Simulation summary

According to r2SCAN, trigonal Cr2Se3 (chromium(III) selenide) (P-31c, No. 163) (+2% equibiaxial strain in (0001)) has a density of states within about 0.4 eV of the Fermi energy of 0.159 states/eV per atom, a spin polarization P close to the Fermi level of 87.22 %, a largest local magnetic moment (spin contribution) of 3.242 μ_B, a strain energy per atom of 6.346 meV per atom and a ⟨σ∥⟩ (tension positive) of 2.483 GPa. Measurements on unstrained Cr2Se3 (R-3) find an ordered moment of 2.6 μB (for Cr, 6.5 K, quoted from the magnetic structure study of Adachi et al.).
At the HSE06+D3 level, monoclinic Al2TeS4 (C2/m, No. 12) shows an electron effective mass m* of 0.42 mₑ.